Simulation summary

compound; space group; system; method; remark; result; expt.
Zr4CP4; I4/mmm; +0.75% biaxial strain in the (001) plane; SevenNet-0 (machine-learned potential); -; average volume per atom 24.5 Å³ per atom; -
W4Se7S; Cm; -; PBE+D3(BJ); -; average volume per atom 19.6 Å³ per atom; -
layered hexagonal aluminum nitride; -; P63/mmc starting geometry; PBEsol; -; average volume per atom 9.8 Å³ per atom; AlN (P63mc): volume = 10.43 Å³/atom (diffraction)
K₂CuAs; Cmcm; -0.75% (001) biaxial strain; PET-OMAD-S (machine-learned potential); -; "strain energy Es 0.416 meV atom⁻¹; mean in-plane stress (negative in compression) -0.327 GPa"; -
AuB₃As₃; Pm; -; PET-MAD-S 1.6 (machine-learned potential); without LO-TO splitting; highest-frequency Γ mode without LO–TO splitting 987 cm^-1; -
Fe3Pt2Pd3Cu4; P2/m; -; PET-OMat-S (machine-learned potential); "not the ground state; without LO-TO splitting"; highest-frequency Γ mode without LO–TO splitting 222 cm^-1; -
Al2GeSiO7; Cm; -; HSE06@PBE; -; calculated energy gap 5.58 eV; -
Cd₂PI; R3m; under uniaxial strain of +3% in the [1-100] direction; PBEsol; -; average volume per atom 31.0 Å³ per atom; -
BaHfN₂; R3m; -; PBEsol; -; "minimum optical phonon frequency ω_min at the Γ point (imaginary modes negative) 69.79 cm^-1; average ε∞ 7.154"; -
Sn₃SiGe₄; Amm2; +1.6% axial strain along [001] at fixed cross-section; GFN1-xTB (tight binding); -; "strain energy Es 1.542 meV atom⁻¹; uniaxial normal stress (compression negative) 1.182 GPa"; -
GaAlAsSb; Pmm2; -; PBE; -; formation energy from the elements -0.27 eV per atom; -
KLiNb₂O₆; C2; -; r²SCAN; doubtful; direction-averaged hole mass mh (harmonic mean) 1.776 m₀; -
ZrNbCN; P4/mmm; -1.5% axial strain along [001] at fixed cross-section; vdW-DF-cx; -; "density of states within about 0.2 eV of the Fermi energy 0.358 states/eV per atom; Fermi velocity averaged over the Fermi surface 7.862 10⁵ m/s; strain energy Es 5.811 meV atom⁻¹; uniaxial normal stress (compression negative) -11.02 GPa"; -
BaPbTi₂O₆; Amm2; -; PBEsol; -; longest center-to-vertex distance in the Pb coordination polyhedron 2.968 Å; -
HgTiCO; P3m1; -; PBEsol; -; "mass density 7.737 g/cm³; average nearest-neighbor distance ⟨dNN⟩ 1.939 Å; unit cell dimension a 3.412 Å; unit-cell edge length c 5.886 Å; mean Ti-site bond distance (CN = 4) 1.986 Å"; -
TaNbW₂O₈; Cmm2; +1% (010) biaxial strain; PBEsol; doubtful: the cells may differ in a second way, such as a distortion that only some of them made, so their differences needn't come from the stated change; "density of states within about 0.4 eV of the Fermi energy 0.361 states/eV per atom; strain energy Es 12.55 meV atom⁻¹; mean in-plane stress (negative in compression) 4.529 GPa"; -